Simulation summary

compound	symmetry	case	observed	functional	remark	result
In4GaBN6	P3	-	-	SevenNet-l3i5+D3(BJ) (machine-learned potential)	without LO-TO splitting	top optical phonon 832 cm⁻¹
CaVMnP2	I-4m2	-	-	PBEsol+DMFT	-	largest lasting moment of a d shell in the paramagnet 1.680 μB; largest instantaneous moment of a d shell 2.465 μB; mass enhancement of the quasiparticles 2.745
V2AlC	R3m	-	V2AlC (P63/mmc): bulk modulus = 201 GPa (powder, synchrotron X-ray diffraction in diamond-anvil cell)	PET-OMat-S (machine-learned potential)	-	bulk modulus 168 GPa
SrPtNi4	P-6m2	-	-	LDA	-	density of states within about 0.2 eV of the Fermi level 1.376 states/eV per atom; spin polarisation near the Fermi level -19.08 %; largest spin moment on one atom 0.276 μB
Ag2HfSO6	Fm-3m	-	-	TASK	-	calculated band gap 3.53 eV
CaCdPH	P63mc	-1% isotropic strain within the (0001) plane	-	PBEsol	-	mean electron mass 0.44 electron masses
Pd3Se4	C2/m	-1.5% [100] uniaxial strain	-	PBEsol	-	volume 18.8 Å³ per atom
C4Br6	R-3m	pressure: 4.5 GPa	-	r2SCAN+D3(BJ)	-	volume 21.2 Å³ per atom
BaZrO3	R-3	-	-	PET-OMat-S (machine-learned potential)	-	bulk modulus 96 GPa
ordered Ti0.75Hf0.25C	Cmmm	-	-	PBEsol	-	volume 10.5 Å³ per atom
ordered TiSi1.25Ge0.75	Cm	-	-	rMS-RPBEl	-	density of states within about 0.4 eV of the Fermi level 0.299 states/eV per atom
CuV2Se4	C2/m	-	-	PBEsol	-	volume 17.1 Å³ per atom
Pd8Te	I4/mmm	+0.75% [110] uniaxial strain	-	PBEsol	-	volume 15.2 Å³ per atom
AgHgSI	Pmma	(001) in-plane biaxial strain of +2.4%, no out-of-plane cell relaxation	-	SCAN	-	mean electron mass 0.28 electron masses
IrCoCu2Al6	P3m1	+6.75% [0001]/[1-100] shear strain	-	r²SCAN	-	mean distance to the nearest neighbour 2.432 Å; shortest distance from Ir to its first shell of neighbours 2.407 Å; longest distance from Ir to its first shell of neighbours 2.888 Å
Bi2Sn3As6	R3m	-	-	HSE06	-	density of states within about 0.4 eV of the Fermi level 0.190 states/eV per atom
Mn4NiAl5	P4/mmm	(100) in-plane biaxial strain of +2%, no out-of-plane cell relaxation	unstrained Ni0.2Mn0.8Al (alloy, Pm-3m): saturation moment per atom = 0.62 μB (4 K, vibrating sample magnetometry)	PBEsol	-	net moment 0.91 μB per atom
corundum-type V2O3	R-3c	-	formation enthalpy = -1213 kJ/mol, or -2.514 eV/atom (298 K)	SCAN	doubtful: it includes the strain energy of another functional's geometry	energy of formation -2.72 eV per atom
Fe3Cu4	R3	+1.5% isotropic strain within the (10-10) plane	-	PBEsol	-	density of states within about 0.2 eV of the Fermi level 0.798 states/eV per atom; spin polarisation near the Fermi level -51.70 %; largest spin moment on one atom 2.373 μB; mean in-plane stress, positive in tension 4.304 GPa
W2RuNi2Si4	P3m1	-	-	PBEsol	-	lowest optical phonon at the zone centre (negative if imaginary) 79.06 cm⁻¹
ordered Ga0.8Al0.2As0.4Sb0.6	Imm2	-1% isotropic strain within the (100) plane	-	HSE06	-	calculated smallest direct gap 0.951 eV; energy relative to the unstrained cell 2.424 meV/atom; mean in-plane stress, positive in tension -1.363 GPa
Ca2ZrPt7P3	I-4m2	-	-	SevenNet-l3i5 (machine-learned potential)	-	volume 17.6 Å³ per atom
La2Y2Ge2O	I4/mmm	-	-	PBEsol+SOC	-	density of states within about 0.2 eV of the Fermi level 0.984 states/eV per atom
AuCu4	I4/mmm	-	-	PET-MAD-S 1.6 (machine-learned potential)	-	volume 12.8 Å³ per atom
Ti5Si3	P63/mcm	-	-	mBEEF	-	reflectance at 589 nm 57.12 %; refractive index at 589 nm 3.164; extinction coefficient at 589 nm 3.490; refractive index at 193 nm 2.192; extinction coefficient at 193 nm 2.218
ordered MgHf0.5Zr0.5RhGa	Fmm2	-	-	WC	doubtful: it includes the strain energy of another functional's geometry	energy of formation -0.52 eV per atom
Ti5Al3	I4/mcm	at the lattice parameters of Zr5Al3	-	PBEsol	-	calculated band gap 0.00 eV
orthorhombic TiNiSi	-	-	volume = 13.19 Å³/atom (diffraction)	r²SCAN	-	volume 13.0 Å³ per atom
Mg2BiSbO6	R-3	-	-	HSE06	-	volume 12.6 Å³ per atom
Mn3Fe2Co	Cm	-	-	MACE-MPA-0 (machine-learned potential)	-	energy of formation 0.04 eV per atom
Pd5Mg	P-62m	-	-	EAM (force field)	-	bulk modulus 153 GPa
FeNi2S4	Fd-3m	at the lattice parameters of FeCr2S4	-	optB86b-vdW	doubtful	density of states within about 0.4 eV of the Fermi level 0.622 states/eV per atom; spin polarisation near the Fermi level -30.85 %; largest spin moment on one atom 2.738 μB